AsFHfO4 (C2/m, No. 12) | GGA-PBEsol | average volume per atom: 12.7 Å3/atom
CuIr5 (P4/mmm, No. 123) | r²SCAN | crystallographic density Dx: 20.39 g/cc | average nearest-neighbor distance ⟨dNN⟩: 2.674 angstrom | lattice constant a: 2.721 angstrom | length of lattice vector c: 11.27 angstrom | mean distance between the iridium site and the 12 closest atoms: 2.705 angstrom
FeSi2Ti2 (Immm, No. 71) | r²SCAN | elastic Debye temperature θD: 654.2 K
FeAl6Ge2 (P-62m) | HSE | calculated bandgap: 0.00 eV
Ni2Si2TiW (P21/m, No. 11), P = 10 GPa | r²SCAN | distance from tungsten to the furthest atom in its first coordination sphere: 3.180 angstrom | volumetric change: -4.032 %
Bi2GaIn (C2/m, No. 12) | r²SCAN | average volume per atom: 28.4 Å3/atom
Ir3Nb4Pt (P2/m, No. 10) | GGA-PBEsol | N(E) within ~0.2 eV of EF: 0.796 states/eV per atom
Ag2CdSiS2Se2 (C2), -1.6% uniaxial strain along [010] | HSE | lattice constant a: 13.19 angstrom | length of lattice vector b: 5.599 angstrom | length of lattice vector c: 5.736 angstrom | crystallographic density Dx: 5.003 g/cc | average nearest-neighbor distance ⟨dNN⟩: 2.332 angstrom | shortest bond length from Cd to its first coordination sphere: 2.587 angstrom
RuZr3 (Pm-3n, No. 223) | GGA-PBEsol | formation enthalpy: -0.15 eV atom⁻¹
GaPu3 (P4mm, No. 99) | HSE12s | calculated bandgap: 0.00 eV
Ti3Co8Al (P3m1) | MACE-MPA-0 (machine-learned potential) | elastic tensor component C44: 37.77 GPa | Poisson's ratio (Voigt–Reuss–Hill average): 0.359 | isotropic aggregate VP: 5.975 km/s | isotropic aggregate VS: 2.800 km/s | elastic Debye temperature θD: 406.3 K
CuInPd2 (P4/mmm, No. 123) | GGA-PBEsol | average volume per atom: 15.0 Å3/atom
Cr4MnW (Pmma, No. 51) | PET-OMat-S (machine-learned potential) | shear modulus (VRH average): 82.39 GPa | aggregate Young's modulus Y (VRH): 217.4 GPa | Poisson's ratio (Voigt–Reuss–Hill average): 0.320 | isotropic aggregate VP: 5.650 km/s | isotropic aggregate VS: 2.909 km/s | elastic Debye temperature θD: 415.7 K
Ni5AgIn9 (P31m), +2% biaxial strain in the (0001) plane, other dimensions held | r²SCAN (remark: doubtful) | strain energy: 10.28 meV/atom
SnTeS4 (P-1) | r2SCAN+D3(BJ) | distance from tellurium to the furthest atom in its first coordination sphere: 2.885 angstrom
TaP (Fm-3m) | N12-SX | calculated bandgap: 0.00 eV; vs measured: TaP (I41md): band gap = 0 eV (metallic, no gap)
BiIn5Ni2Pd2 (P3m1, No. 156) | GGA-PBEsol | calculated bandgap: 0.00 eV
Cr3Au (Cmmm) | MS-PBEl (remark: not the ground state; doubtful: it includes the strain energy of another functional's geometry) | formation enthalpy: 0.39 eV atom⁻¹
Au2Ga2In (P63/mmc, No. 194), +3% strain applied along the [0001] axis | LAK | N(E) within ~0.2 eV of EF: 0.291 states/eV per atom
AgCl6Fr2 (Fm-3m, No. 225), P = 4.5 GPa | r²SCAN | lattice constant a: 9.764 angstrom | crystallographic density Dx: 5.470 g/cc | average nearest-neighbor distance ⟨dNN⟩: 2.653 angstrom | shortest bond length from Cl to its first coordination sphere: 2.425 angstrom | distance from chlorine to the furthest atom in its first coordination sphere: 2.425 angstrom | volumetric change: -17.20 %
Al3AuTi4 (P4/mmm, No. 123) | GGA-PBEsol | N(E) within ~0.2 eV of EF: 0.920 states/eV per atom | shear modulus (VRH average): 65.98 GPa | aggregate Young's modulus Y (VRH): 169.0 GPa | elastic tensor component C11: 191.4 GPa | elastic tensor component C12: 85.14 GPa | elastic tensor component C13: 106.5 GPa
HgMg5S4Se2 (P3m1, No. 156) | SevenNet-0 (machine-learned potential) | formation enthalpy: -1.14 eV atom⁻¹
Br2NbS (C2, No. 5) | rev-vdW-DF2 | average volume per atom: 26.1 Å3/atom
dizirconium silicide (I4/mcm, No. 140), -2.4% strain applied along the [110] axis | CHGNet 0.3.0 (machine-learned potential) | strain energy: 3.478 meV/atom | uniaxial stress σ (positive in tension): -2.295 GPa
Ca2MgTe3 (Immm, No. 71) | GGA-PBEsol | directional harmonic mean hole mass ⟨1/mh*⟩⁻¹: 0.323 m_e | shear modulus (VRH average): 25.78 GPa | aggregate Young's modulus Y (VRH): 64.46 GPa | Poisson's ratio (Voigt–Reuss–Hill average): 0.250 | isotropic aggregate VP: 4.112 km/s
germanium monosulfide (Imm2, No. 44) | rev-vdW-DF2 | average volume per atom: 22.7 Å3/atom; vs measured: GeS (Pnma): volume = 20.48 Å³/atom (diffraction)
CoFe2Ni2Pd3 (R3m, No. 160), P = 1.5 GPa | MACE-MPA-0 (machine-learned potential) | average volume per atom: 13.1 Å3/atom
Cu3P2Sc (P-3m1, No. 164), at the lattice parameters of YCu3P2 | HSE | bulk modulus B: 84 GPa
C3F6 (P-1, No. 2), P = 1 GPa | HSE06+D3(BJ) | average volume per atom: 12.2 Å3/atom
ScAuTe2 (R-3m) | r2SCAN+SOC | average volume per atom: 26.3 Å3/atom
Al2In4NSb5 (Pm, No. 6) | MACE-MPA-0 (machine-learned potential) | formation enthalpy: 0.00 eV atom⁻¹
CoCu6Ni (Cmmm, No. 65) | GGA-PBEsol | calculated bandgap: 0.00 eV